Simulation summary

compound  symmetry  system  theory  remark  result  experimental value
tetragonal ZnCa2N2  I4/mmm  pressure: 4 GPa  GW (G₀W₀@PBE)  -  computed lowest direct band-gap energy E_dir 2.024 eV  ZnCa2N2 (crystalline ZnCa2N2, I4/mmm) at ambient pressure: smallest direct gap 1.9 eV (powder)
cubic Ba4S3O  Pm-3m  -  LDA  -  mean atomic volume 28.9 A^3/atom  -
rhombohedral PtPbSeTe  R3m  -  PBEsol  -  enthalpy of formation -0.25 eV atom⁻¹  -
rocksalt zirconium monocarbide  -  pressure: 1.5 GPa  PET-OMAD-S (machine-learned potential)  -  v_L (polycrystal) 7.850 km/s; transverse acoustic velocity v_T in polycrystalline form 4.568 km/s; Debye temperature derived from elastic moduli 647.8 K  ZrC (Fm-3m) at ambient pressure: longitudinal speed of sound 8.24 km/s (298 K), Debye temperature 649 K (calorimetric, per gram-atom basis, average or preferred value, low-temperature heat capacity)
trigonal CuScS2  P3m1  under uniaxial strain of +1.6% in the [0001] direction  GLLB-SC  -  m_e* 0.78 m₀  -
Ti2RuAl5  P4/mmm  -  r2SCAN  -  enthalpy of formation -0.39 eV atom⁻¹  -
shandite-type Sn2Ni3S2  -  pressure: 5 GPa  MACE-MPA-0 (machine-learned potential)  -  mean atomic volume 15.6 A^3/atom  Sn2Ni3S2 (R-3m) at ambient pressure: volume 16.19 Å³/atom (diffraction)
hcp lithium metal  P63/mmc  -  PBEsol  -  lattice parameter a 3.059 Å; lattice parameter c 4.986 Å; calculated density 0.570 g/cc; ⟨d_NN⟩ 3.055 Å; average distance from Li to its 12 nearest neighbors 3.057 Å  a = 3.111 Å (alpha, hcp (Mg type), below 72 K), density 0.544 g/cm³ (hcp, 78 K, X-ray diffraction)
tetragonal Mo2Nb  I4/mmm  -  PBEsol  -  mean atomic volume 16.0 A^3/atom  -
rock-salt NbC  Fm-3m  +2.4% uniaxial strain along [110]  MEAM (force field)  without LO-TO splitting  highest-frequency Γ mode without LO–TO splitting 549 cm⁻¹  unstrained NbC (Fm-3m): zone-centre TO phonon 17 THz (zone-centre optical mode, TO and LO not distinguished)
cubic CsCdCl3  Pm-3m  -  PBE0  -  computed lowest direct band-gap energy E_dir 4.074 eV  CsCdCl3 (P63/mmc): optical gap 4.75 eV (optical absorption)
zinc-blende CdS  F-43m  -  r2SCANh  -  computed lowest direct band-gap energy E_dir 2.187 eV  band gap 2.4 eV (sphalerite)
rhombohedral BAlP2  R3m  -  r2SCAN  -  computed lowest direct band-gap energy E_dir 1.834 eV  -
rhombohedral strontium nitride chloride  R-3m  -  PET-OMAD-S (machine-learned potential)  -  elastic constant C44 28.80 GPa; ν_VRH 0.248; v_L (polycrystal) 4.688 km/s; transverse acoustic velocity v_T in polycrystalline form 2.712 km/s; Debye temperature derived from elastic moduli 318.3 K  -
hexagonal tantalum phosphide  P-6m2  -  PBEsol  -  enthalpy of formation -1.03 eV atom⁻¹  -
cubic TiRu  Pm-3m  lattice parameters set to RuAl values  PBEsol  -  near-Fermi-level density of states (DOS, window half-width ≈ 0.2 eV) 0.252 states/eV per atom; mean magnitude of the group velocity on the Fermi surface 7.905 10⁵ m/s; polarization-averaged intraband plasma energy 5.521 eV; direction-averaged ρλ 12.63 10⁻¹⁶ Ω m²  -